Crystal & Symmetry & Case & Functional & Remark & Result & experiment \\
\hline
KGdTe2 & R-3m & - & r²SCAN+rVV10 & - & V/N 35.5 A^3/atom & volume = 35.66 Å³/atom (diffraction) \\
CaBe$_2$As$_2$ & P$\bar{3}$m1 & - & r2SCAN meta-GGA & - & rigidity modulus 55 GPa; elastic modulus 132 GPa & - \\
DyPtAuIn & F$\bar{4}$3m & - & DFT (PBE) & 4f moments left out & net magnetic moment μ 0.00 Bohr magnetons per atom & - \\
TiHCl2 & C2/m & bands: r2scan & r2SCAN meta-GGA & - & frontier d-band width W 4.29 eV; dominant hopping parameter t for the frontier d bands 1.328 eV; variation in orbital energy among the frontier d orbitals 1.99 eV & - \\
Sr$_3$Cr$_3$N$_8$ & P$\bar{3}$m1 & - & r2SCAN meta-GGA & - & cohesive energy per atom 4.53 eV atom⁻¹ & - \\
Cs2LaInI6 & Fm-3m & - & HSEsol & - & calculated bandgap 2.90 eV & - \\
Ba2NiIrO6 & Fm-3m & - & DFT (PBE) & - & V/N 13.2 A^3/atom & - \\
CdSiAs$_2$ & C222 & - & r²SCAN+rVV10 & - & net magnetic moment μ 0.00 Bohr magnetons per atom & - \\
K2Au7As4 & C2 & - & r2SCAN meta-GGA & - & formation energy from the elements -0.22 eV atom⁻¹ & - \\
Li$_4$Mn$_2$Sb$_3$ & Cmc2$_1$ & - & r2SCAN meta-GGA & - & V/N 21.1 A^3/atom & - \\
KBaZn$_2$Ge$_2$ & P$\bar{3}$m1 & - & r2SCAN meta-GGA & - & net magnetic moment μ 0.00 Bohr magnetons per atom & - \\
UOs2Si2 & I4/mmm & - & r2SCAN meta-GGA & - & rigidity modulus 101.3 GPa; elastic modulus 258 GPa & - \\